Calculated properties

Calculations on MoGeSi (I4mm) (+3% uniaxial strain along [110]) with PBE (remark: doubtful) yield an electronic density of states near the Fermi level (within about 0.2 eV) of 0.126 states/eV per atom. Calculations on eta2-AlCu (C2/m) (+2.4% uniaxial strain along [001]) with r2SCAN yield an electronic density of states near the Fermi level (within about 0.2 eV) of 0.191 states/eV per atom. With PBE, we obtain for Ni$_6$ZnAlC$_2$ (nickel zinc aluminum carbide) (P4/mmm) an electronic density of states near the Fermi level (within about 0.2 eV) of 0.534 states/eV per atom. With PBE, we obtain for the Co-Ni-Cu compound Co$_3$Ni$_4$Cu (P2/m) an electronic density of states near the Fermi level (within about 0.2 eV) of 1.258 states/eV per atom, an electron spin polarization in an energy window around E$_F$ of -74.27 % and a largest on-site spin moment of 1.806 μB. With r2SCAN, we obtain for HfCoNiSi$_2$ (hafnium cobalt nickel silicide) (I$\bar{4}$m2) (+1.5% biaxial strain in the (100) plane) an electronic density of states near the Fermi level (within about 0.2 eV) of 0.410 states/eV per atom, an electron spin polarization in an energy window around E$_F$ of 3.64 % and a largest on-site spin moment of 0.850 μB. With RPBE, we obtain for the Ti-Ta-Pt-Cu compound Ti$_3$Ta$_2$Pt$_4$Cu (P4mm) an electronic density of states near the Fermi level (within about 0.2 eV) of 0.949 states/eV per atom. With WC, we obtain for dhcp palladium (+3% biaxial strain in the (0001) plane) an electronic density of states near the Fermi level (within about 0.2 eV) of 2.330 states/eV per atom. Calculations on Zn$_2$GaSi (zinc gallium silicide) (Fm$\bar{3}$m) (at 4 GPa) with PBEsol (remark: doubtful: the k-mesh, or the interpolation on it, may be too coarse) yield an electronic density of states near the Fermi level (within about 0.2 eV) of 0.412 states/eV per atom and a mean carrier speed at the Fermi energy of 11.14 10⁵ m/s. Calculations on hcp indium with LDA (VWN) yield an electronic density of states near the Fermi level (within about 0.2 eV) of 0.463 states/eV per atom and a mean carrier speed at the Fermi energy of 13.07 10⁵ m/s. With r2SCAN, we obtain for NbMoCSi (Pmm2) an electronic density of states near the Fermi level (within about 0.2 eV) of 0.461 states/eV per atom and a mean carrier speed at the Fermi energy of 3.983 10⁵ m/s. Calculations on Ag$_3$In$_3$SnSb (silver indium tin antimonide) (Pmm2) with PBE+D3 yield an electronic density of states near the Fermi level (within about 0.2 eV) of 0.371 states/eV per atom. Calculations on C15 NaPt2 (Fd-3m) with PBE (remark: doubtful) yield an electronic density of states near the Fermi level (within about 0.2 eV) of 0.420 states/eV per atom. With SCAN, we obtain for the Ag-Al compound AgAl (P$\bar{6}$m2) (-0.8% biaxial strain in the (0001) plane) an electronic density of states near the Fermi level (within about 0.2 eV) of 0.228 states/eV per atom, a mean carrier speed at the Fermi energy of 10.11 10⁵ m/s, an elastic strain energy of 1.404 meV/atom and a mean in-plane stress σ$_∥$ (positive = tensile) of -0.877 GPa. With vdW-DF-cx, we obtain for ordered W$_{0.5}$Mo$_{0.5}$NI (P$\bar{6}$m2) an electronic density of states near the Fermi level (within about 0.2 eV) of 0.418 states/eV per atom. With GFN1-xTB (tight binding), we obtain for ScB$_3$P$_4$ (R3m) (at 3 GPa) an electronic density of states near the Fermi level (within about 0.2 eV) of 1.168 states/eV per atom. Calculations on HfGe (Fm-3m) with LDA yield an electronic density of states near the Fermi level (within about 0.2 eV) of 0.263 states/eV per atom and a mean carrier speed at the Fermi energy of 4.846 10⁵ m/s. Calculations on rock-salt TiN (Fm-3m) with MS2 yield an electronic density of states near the Fermi level (within about 0.2 eV) of 0.406 states/eV per atom, a mean carrier speed at the Fermi energy of 7.359 10⁵ m/s, a Hill-averaged shear modulus G$_H$ of 204.2 GPa, a Hill-averaged Young's modulus of 501.7 GPa, an elastic tensor component C$_{11}$ of 668.0 GPa and an elastic tensor component C$_{12}$ of 128.1 GPa. As measured, it has a shear modulus of 173 GPa (Brillouin scattering), a Young's modulus of 440 GPa, a C11 of 631 GPa (cubic) and a C12 of 165 GPa (cubic). Calculations on the Ag-Cu-In compound Ag$_2$CuIn (P3m1) with rev-vdW-DF2 yield an electronic density of states near the Fermi level (within about 0.2 eV) of 0.294 states/eV per atom and a mean carrier speed at the Fermi energy of 10.47 10⁵ m/s. Calculations on Ti3PdSi4 (Pm) (+2% biaxial strain in the (001) plane, other dimensions held) with r2SCAN yield an electronic density of states near the Fermi level (within about 0.2 eV) of 0.602 states/eV per atom, an elastic strain energy of 12.07 meV/atom and a mean in-plane stress σ$_∥$ (positive = tensile) of 6.537 GPa. Calculations on the Cu-Au-Sn compound Cu$_5$AuSn$_2$ (Amm2) (+1% biaxial strain in the (010) plane) with LDA yield an electronic density of states near the Fermi level (within about 0.2 eV) of 0.248 states/eV per atom. With r2SCAN, we obtain for the Ir-Pb compound Ir$_3$Pb (Pm$\bar{3}$m) an electronic density of states near the Fermi level (within about 0.2 eV) of 1.289 states/eV per atom. With PBEsol, we obtain for InAlO3 (Pm-3m) an electronic density of states near the Fermi level (within about 0.2 eV) of 0.249 states/eV per atom, a Hill-averaged shear modulus G$_H$ of 89.59 GPa, a Hill-averaged Young's modulus of 233.3 GPa, an elastic tensor component C$_{11}$ of 300.1 GPa, an elastic tensor component C$_{12}$ of 144.5 GPa and an elastic tensor component C$_{44}$ of 98.42 GPa. With PBE, we obtain for TaNbS$_5$ (tantalum niobium sulfide) (Pm) an electronic density of states near the Fermi level (within about 0.2 eV) of 0.577 states/eV per atom. With WC, we obtain for α-cobalt (P6$_3$/mmc) (-0.8% biaxial strain in the (0001) plane) an electronic density of states near the Fermi level (within about 0.2 eV) of 0.830 states/eV per atom, an electron spin polarization in an energy window around E$_F$ of -63.34 % and a largest on-site spin moment of 1.587 μB. When unstrained Co (P63/mmc) is measured, the ordered moment is 1.71 μB (powder, for Co).